Calculated properties

When NbWO4 (Cmmm, #65) ((001) biaxial strain, ε = +1.5%) is calculated with r2SCAN, the electronic DOS in a window of about ±0.2 eV centered on the Fermi energy is 0.463 states/eV per atom.
When Al2In2Ba (Imm2, #44) ((001) biaxial strain, ε = +1.2%) is calculated with PET-OMat-S (machine-learned potential), the cell volume per atom is 27.6 Å³/atom.
We ran PBE on Föppl-structure dilithium peroxide (remark: without LO-TO splitting) and found that its highest Γ-point phonon frequency is 799 cm-1. When it is measured, the highest zone-centre phonon is 790 cm⁻¹ (powder, Raman).
We ran PBEsol on Si2GeO6 (C222, #21) ((010) biaxial strain, ε = -1%) and found that its ΔE vs. the undeformed cell is 1.683 meV atom⁻¹ and its ⟨σ∥⟩ (tension positive) is -1.760 GPa.
We ran LDA on GaIn3P3Sb (Pm, #6) (ε_[010] = +1%, uniaxial) and found that its cell volume per atom is 25.7 Å³/atom.
When SnSi3O8 (P3m1, #156) is calculated with PBEsol, the formation enthalpy is -2.38 eV per atom.
When boron nitride (Fmm2, #42) (at 2 GPa) is calculated with GFN1-xTB (tight binding), the min. optical phonon freq. at Γ (imag. as negative) is 625.5 cm-1.
We ran PBEsol on barium silicide (P6/mmm, #191) (ε_[1-100] = -0.5%, uniaxial) and found that its cell volume per atom is 24.3 Å³/atom. Experiment gives unstrained BaSi2 (P6/mmm) a volume of 26.87 Å³/atom (diffraction).
We ran PBE+D3(BJ) on α-lithium metaaluminate and found that its hole conductivity effective mass (directional harmonic mean) is 1.812 m_e.
When Cr2YLaO6 (R3, #146) (ε_[0001] = +1%, uniaxial) is calculated with PBE, the mean lateral strain ε_lat is 0.054 %.
We ran PBEsol on YLa (P-6m2, #187) ((0001) biaxial strain, ε = +2.4%) and found that its theoretical band gap is 0.00 eV. As measured, unstrained YLa (phase not stated) has a band gap of 0 eV (a metal, no gap).
We ran LDA on titanium(IV) carbide (P-6m2, #187) and found that its formation enthalpy is -0.21 eV per atom. Experiment gives TiC (NaCl type, Fm-3m) a formation enthalpy of -184.1 kJ/mol (298 K).
When Zn4SSeTe2 (P-42m, #111) is calculated with PET-OMat-S (machine-learned potential), the min. optical phonon freq. at Γ (imag. as negative) is 57.91 cm-1.
When Ru4SbP (P4mm, #99) is calculated with PET-OMat-S (machine-learned potential) (remark: without LO-TO splitting), the highest Γ-point phonon frequency is 411 cm-1.
We ran PBE+U on Gd2La2Ni3O10 (I4/mmm) and found that its magnetic moment per atom is 1.06 μ_B/atom.
We ran PBE on LuNiSi3 (Cmmm) and found that its formation enthalpy is -0.66 eV per atom.
When AlB2-type scandium diboride (P6/mmm, #191) (ε_[1-100] = -1%, uniaxial) is calculated with MACE-MPA-0 (machine-learned potential) (remark: without LO-TO splitting), the highest Γ-point phonon frequency is 754 cm-1.
We ran PBEsol on wurtzite indium monoantimonide and found that its cell volume per atom is 34.7 Å³/atom. When InSb (F-43m) is measured, the volume is 34.12 Å³/atom (diffraction).
When TaCr3CN3 (P3m1, #156) is calculated with PBEsol, the mass density is 9.312 g cm⁻³, the average nearest-neighbor distance ⟨dNN⟩ is 2.038 Å, the unit cell dimension a is 2.761 Å, the unit-cell edge length c is 10.56 Å and the ⟨d⟩ from the Ta site to its 6 NNs is 2.204 Å.
When 2H-SnS2 (P-3m1) (-3.6% biaxial strain in the (0001) plane) is calculated with r2SCAN+D3(BJ), the cell volume per atom is 21.9 Å³/atom.
When HfTi2W3N6 (P3m1) is calculated with SCAN, the formation enthalpy is -0.93 eV per atom.
We ran LDA on an atomically thin sheet of SnGeS4 and found that its theoretical minimum direct band gap is 1.034 eV.
When NbOTe (Cmmm, #65) is calculated with SevenNet-0 (machine-learned potential) (remark: without LO-TO splitting), the highest Γ-point phonon frequency is 524 cm-1.
We ran SevenNet-l3i5 (machine-learned potential) on titanium(IV) oxide-II and found that its cell volume per atom is 10.5 Å³/atom. As measured, TiO2 (P42/mnm) has a volume of 10.40 Å³/atom (diffraction).
We ran BLYP on Ni2PdAgSi4 (Pm, #6) and found that its cell volume per atom is 15.3 Å³/atom.
We ran HSE06@PBE on a sheet of BiSbTe3 and found that its theoretical minimum direct band gap is 1.387 eV.
We ran r2SCAN on ferroelectric LiTaO3 (R3c) (+2.4% biaxial strain in the (11-20) plane) and found that its theoretical band gap is 4.03 eV. As measured, unstrained LiTaO3 (R3c) has a band gap of 4.7 eV.
When rock-salt GeS (Fm-3m) (at 2 GPa) is calculated with LDA, the cell volume per atom is 18.0 Å³/atom. In experiments on GeS (Pnma) at ambient pressure, the volume is 20.54 Å³/atom (diffraction).
We ran PBE+U on V2Ca2BaO7 (Cmcm, #63) and found that its magnetic moment per atom is 0.00 μ_B/atom.
We ran RPBE on CSi2O6 (C222) (remark: doubtful: it includes the strain energy of another functional's geometry) and found that its formation enthalpy is -1.76 eV per atom.
We ran PET-OMat-S (machine-learned potential) on InAgTi2 (P4mm, #99) (ε_[100] = +1%, uniaxial) and found that its cell volume per atom is 18.5 Å³/atom.
We ran MACE-MPA-0 (machine-learned potential) on MgCaAsI (Pmm2, #25) and found that its cell volume per atom is 36.6 Å³/atom.